| crystal | symmetry | case | experimental value | method | remark | result |
|---|---|---|---|---|---|---|
| Ni2PdRuGe4 | #6 | -0.75% equibiaxial strain in (001) | - | DFT (r2SCAN) | - | volume per atom 14 Å³ per atom |
| HfSeTe | - | sheet | - | DFT (PBEsol) | doubtful: it includes the strain energy of another functional's geometry | E_form -1.0 eV/atom |
| CuAu-ordered AlGaN2 | #115 | +3% equibiaxial strain in (110) | - | PET-OMat-S (machine-learned potential) | - | volume per atom 12 Å³ per atom |
| B4 magnesia | - | +2% equibiaxial strain in (10-10) | unstrained MgO (Fm-3m): band gap 7.7 eV (approximate) | PBE+D3(BJ) | - | calculated direct band gap 3.383 eV |
| ZrHf2S2Se4 | #8 | pressurized to 8 GPa | - | r²SCAN+D3(BJ) | - | volume per atom 21 Å³ per atom |
| Ga3AlN4 | Pm | - | Al0.25Ga0.75N (alloy, amorphous): optical gap 4.1 eV (film, from transmission cutoff near 300 nm, UV-visible transmission) | HSE06@PBE | - | calculated VBM–CBM gap 3.7 eV |
| FeCdO2 | #123 | - | - | SevenNet-l3i5 (machine-learned potential) | - | volume per atom 12 Å³ per atom |
| cubic double perovskite BiYBa2O6 | - | pressurized to 2.5 GPa | - | SCAN | - | calculated direct band gap 2.897 eV |
| Pt2S3Se | - | sheet | - | DFT (PBE) | doubtful | IP 5.9 eV |
| PrBa2SbO6 | #225 | +1.6% equibiaxial strain in (110) | unstrained PrBa2SbO6 (Fm-3m): density 6.676 g/cm³ | DFT (PBEsol) | - | crystallographic density Dx 6.611 g cm⁻³; mean nearest-neighbour distance 2.239 angstrom; min. Sb–1NN distance 2.016 angstrom; largest Sb–ligand distance in the first coordination shell 2.038 angstrom; out-of-plane strain normal to (110) -1.389 % |
| Ag3Cu2NiPb2 | Amm2 | on the lattice of Ag3Cu2NiSn2 | - | DFT (LDA) | - | electronic density of states near the Fermi level (within about 0.2 eV) 0.373 states/eV per atom |
| InNiCo2 | #139 | - | - | DFT (PBE) | - | crystallographic density Dx 9.194 g cm⁻³; mean nearest-neighbour distance 2.615 angstrom; lattice constant a 3.698 angstrom; unit cell dimension c 7.696 angstrom; mean distance d_avg of the 12 nearest atoms from the In site 2.651 angstrom |
| Hf2PbBaO6 | #123 | - | - | LAK | - | electron effective mass 0.69 m₀ |
| CoRuNiSi6 | P3m1 | - | - | MACE-MPA-0 (machine-learned potential) | without LO-TO splitting | highest-frequency Γ mode without LO–TO splitting 358 cm-1 |
| B33 NiZr | - | -0.8% equibiaxial strain in (001) | unstrained NiZr (Cmcm): volume 16.65 Å³/atom (diffraction) | EAM (force field) | doubtful: it relaxed to a cell whose proportions differ from the given one's by over 8% | volume per atom 16 Å³ per atom |
| Co3IrGeSi3 | #146 | pressurized to 4.5 GPa | - | SevenNet-l3i5 (machine-learned potential) | without LO-TO splitting | highest-frequency Γ mode without LO–TO splitting 407 cm-1 |